With r2SCAN, we obtain for K3TmSb2O6 (P-3m1) an in-plane (ab) hole effective mass of 1.2 m_e and an effective mass of holes in the c direction of 1.5 m_e. Calculations on FeNi2InN (P4/mmm) with r2SCAN yield a C_abs/V of a small sphere in water (400–700 nm) of 12 μm²/μm³ and a C_abs/V of a small sphere in water (700–1350 nm) of 5.7 μm²/μm³. With r2SCAN, we obtain for La3BC2Br2 (Pnma) an unscreened free-carrier plasma energy ħω_p of 1.63 eV, a minimum unscreened plasma energy over polarizations of 0.39 eV, an energy of the lowest-lying plasmon of 14.19 eV, a solar-weighted absorptance of an optically thick sample of 64 %, a visible transmittance T_vis at a film thickness of 10 nm of 67 % and a spectral extent of optical hyperbolicity of 0.87 eV. With HSE06, we obtain for Li2NpPuN4 (I-4m2) a calculated VBM–CBM gap of 1.2 eV. Calculations on the Au-Zn-Al compound Au12Zn3Al (P4/mmm) with r2SCAN yield an average QTAIM charge of Au of -0.31 e, an average QTAIM charge of Zn of 0.69 e and an average QTAIM charge of Al of 1.68 e. Calculations on C10H8N14O10 (P-1) with r²SCAN+rVV10 yield a calculated smallest direct gap of 2.55 eV. Calculations on Cs3AgTe2O8 (P-3m1) with r²SCAN + SOC yield a valence-band spin splitting of 0.00 meV, a spin-splitting parameter α of the valence band of 0.00 eV Å, a conduction band spin-splitting energy of 0.00 meV and a spin-splitting coefficient α for conduction electrons of 0.00 eV Å. Calculations on C20H14SSe (P-1) with r²SCAN+rVV10 yield a principal component of the electric field gradient at the selenium site of -66.9 ×10²¹ V/m², an electric field gradient asymmetry η at the selenium nucleus of 0.52, a principal component of the electric field gradient at the sulfur site of -26.2 ×10²¹ V/m², an electric field gradient asymmetry η at the sulfur nucleus of 0.69, a magnitude of CQ(S) of 43.9 MHz and a maximum sulfur nuclear quadrupole resonance (NQR) frequency of 23.6 MHz. With r2SCAN, we obtain for BaScSe2F (P4/mmm) a n(Ba 5p) per atom summed over filled states of 6.0, a Ba 5p-band center vs. VBM (occupied states) of -12.64 eV, a n(Sc 3d) per atom summed over filled states of 1.4, a Sc 3d-band center vs. VBM (occupied states) of -3.26 eV, a n(Se 4p) per atom summed over filled states of 5.1 and a Se 4p-band center vs. VBM (occupied states) of -1.82 eV. With r2SCAN, we obtain for the Sc-Zn-In compound Sc2ZnIn5 (Amm2) a G of 26.9 GPa, a modulus of elasticity of 71.4 GPa, a Poisson's ratio σ of 0.33, a density ρ of 6.99 g cm⁻³, a bulk modulus B of 68.2 GPa and a universal anisotropy index (5G_V/GR + KV/KR − 6) of 0.16. With r2SCAN, we obtain for the Sr-Sc-Zn compound SrScZn17 (R3m) a partial DOS of Sr 4d states at EF per eV and Sr atom of 0.71, a partial DOS of Sc 3d states at EF per eV and Sc atom of 0.86 and a partial DOS of Zn 3d states at EF per eV and Zn atom of 0.006. Calculations on gallium aluminum sulfide (GaAlS3) (Cc) with r2SCAN yield a dE_g/dP of 69.6 meV/GPa, a calculated hydrostatic deformation potential of the gap (dE_g/dlnV) of -2.46 eV, a calculated slope of the minimum direct gap vs. ln(V/V0) of -2.33 eV and a bulk modulus B of 35.3 GPa. With r²SCAN+U, we obtain for 2H-CuFeO2 (P63/mmc) a spacing between the uppermost valence band and the next one of like spin of 0.00 eV. With r²SCAN shifted to the HSE06 gap, we obtain for magnesium nitride (Mg3N2) (P63/mmc) a n∞ of 2.14, an optical permittivity ε_opt of 4.56, a real part of the complex refractive index at 589 nm of 2.25, a Δn (long-wavelength limit) of 0.135, a 589 nm birefringence of 0.149 and a threshold energy for direct absorption of 1 per micrometer of 2.56 eV. In experiments on Mg3N2 (Ia-3), the refractive index is 2.3 (film, at 886 nm, spectroscopic ellipsometry). Calculations on lanthanum titanium oxide (La2Ti3O9) (P21) with r2SCAN yield a n(O 2p) per atom summed over filled states of 4.8 and an O 2p-band center vs. VBM (occupied states) of -1.77 eV. With r2SCAN, we obtain for Sr2Sc2Si2O (I4/mmm) an imaginary dielectric function ε2 (interband only) at 0.5 eV of 14, an imaginary dielectric function ε2 (interband only) at 0.75 eV of 16, an imaginary dielectric function ε2 (interband only) at 1 eV of 13, an imaginary dielectric function ε2 (interband only) at 1.25 eV of 12, an imaginary dielectric function ε2 (interband only) at 1.5 eV of 13 and an imaginary dielectric function ε2 (interband only) at 2 eV of 10.